When hexagonal TaSc2SbN4 (P-6m2) is calculated with MS2, the electronic density of states near the Fermi level (within about 0.2 eV) is 0.218 states/eV per atom. When rhombohedral AuAg3In intermetallic (R3m) (under biaxial strain of +3% in the (0001) plane) is calculated with LDA, the electronic density of states near the Fermi level (within about 0.2 eV) is 0.313 states/eV per atom. We ran PBEsol on orthorhombic Fe2IrPdNi4 intermetallic (Pmmm) and found that its electronic density of states near the Fermi level (within about 0.2 eV) is 0.908 states/eV per atom, its degree of spin polarisation around E_F is -30.40 % and its largest local magnetic moment (spin contribution) is 2.902 μB. When NbWS2Se2 (P-6m2) (at 2 GPa) is calculated with rVV10, the electronic density of states near the Fermi level (within about 0.2 eV) is 0.498 states/eV per atom. When tetragonal strontium silver thallium oxide (Sr2AgTlO4) (P4/mmm) is calculated with PBEsol, the electronic density of states near the Fermi level (within about 0.2 eV) is 0.043 states/eV per atom. We ran LDA on orthorhombic lead silicide (Pb3Si5) (C222) and found that its electronic density of states near the Fermi level (within about 0.2 eV) is 0.415 states/eV per atom. When orthorhombic TiMo intermetallic (Cmmm) is calculated with r2SCAN, the electronic density of states near the Fermi level (within about 0.2 eV) is 1.147 states/eV per atom and the average Fermi velocity is 4.514 10⁵ m/s. We ran LDA on orthorhombic Mn2PdPtNi4 intermetallic (Pmm2) and found that its electronic density of states near the Fermi level (within about 0.2 eV) is 1.136 states/eV per atom, its degree of spin polarisation around E_F is 14.43 % and its largest local magnetic moment (spin contribution) is 3.437 μB. We ran PBE on Ni (Im-3m) and found that its electronic density of states near the Fermi level (within about 0.2 eV) is 1.637 states/eV per atom, its average Fermi velocity is 2.692 10⁵ m/s, its degree of spin polarisation around E_F is -65.51 %, its largest local magnetic moment (spin contribution) is 0.547 μB and its structural energy difference ΔE relative to the fcc phase is 93.78 meV/atom. When Ni (Fm-3m) is measured, the ordered moment is 0.62 μB (for Ni, neutron scattering). We ran LDA on GaAs (P63/mmc) (remark: doubtful) and found that its electronic density of states near the Fermi level (within about 0.2 eV) is 0.154 states/eV per atom. When Sc2B3As5 (Fmm2) (at 0.5 GPa) is calculated with LDA, the electronic density of states near the Fermi level (within about 0.2 eV) is 0.347 states/eV per atom. When orthorhombic zirconium tantalum silicide (ZrTaSi2) (Cmmm) is calculated with PBEsol (remark: doubtful), the electronic density of states near the Fermi level (within about 0.2 eV) is 0.474 states/eV per atom. When rock-salt HfN (Fm-3m) is calculated with PBE, the electronic density of states near the Fermi level (within about 0.2 eV) is 0.312 states/eV per atom and the average Fermi velocity is 10.64 10⁵ m/s. We ran PBE on tetragonal Zr3BC2 (I4/mmm) (external pressure of 16 GPa) and found that its electronic density of states near the Fermi level (within about 0.2 eV) is 0.264 states/eV per atom. When La2RuAlO6 (R-3) (-0.5% uniaxial strain along [0001]) is calculated with LDA (VWN), the electronic density of states near the Fermi level (within about 0.2 eV) is 0.477 states/eV per atom, the degree of spin polarisation around E_F is -74.41 % and the largest local magnetic moment (spin contribution) is 0.592 μB. We ran PBEsol on trigonal Pt4NiAl3 intermetallic (P3m1) and found that its electronic density of states near the Fermi level (within about 0.2 eV) is 0.552 states/eV per atom. We ran r2SCAN on cubic aluminum nickel nitride (Al3NiN) (Pm-3m) and found that its electronic density of states near the Fermi level (within about 0.2 eV) is 0.241 states/eV per atom. When In2Ga3PSb4 (R3m) (-3% biaxial strain in the (10-10) plane) is calculated with PBE (remark: doubtful: the k-mesh, or the interpolation on it, may be too coarse), the electronic density of states near the Fermi level (within about 0.2 eV) is 0.083 states/eV per atom. When trigonal ordered NbS1.5Se0.5 (P3m1) is calculated with PBE+D3(BJ), the electronic density of states near the Fermi level (within about 0.2 eV) is 0.866 states/eV per atom. We ran RPBE on Hf4NbN5 (I4/mmm) (+4.5% biaxial strain in the (001) plane) and found that its electronic density of states near the Fermi level (within about 0.2 eV) is 0.383 states/eV per atom. When hexagonal rhodium monotelluride (RhTe) (P63/mmc) is calculated with PBE, the electronic density of states near the Fermi level (within about 0.2 eV) is 0.614 states/eV per atom and the average Fermi velocity is 5.103 10⁵ m/s. We ran PBE on tetragonal Ca3Hg2 intermetallic (P4/mbm) (in the Sr3Hg2 lattice) (remark: doubtful) and found that its electronic density of states near the Fermi level (within about 0.2 eV) is 0.899 states/eV per atom. We ran r2SCAN on Ti (Im-3m) and found that its electronic density of states near the Fermi level (within about 0.2 eV) is 2.215 states/eV per atom and its average Fermi velocity is 3.040 10⁵ m/s. We ran LDA (VWN) on monoclinic vanadium tungsten silicide (VW2Si6) (C2/m) and found that its electronic density of states near the Fermi level (within about 0.2 eV) is 0.310 states/eV per atom.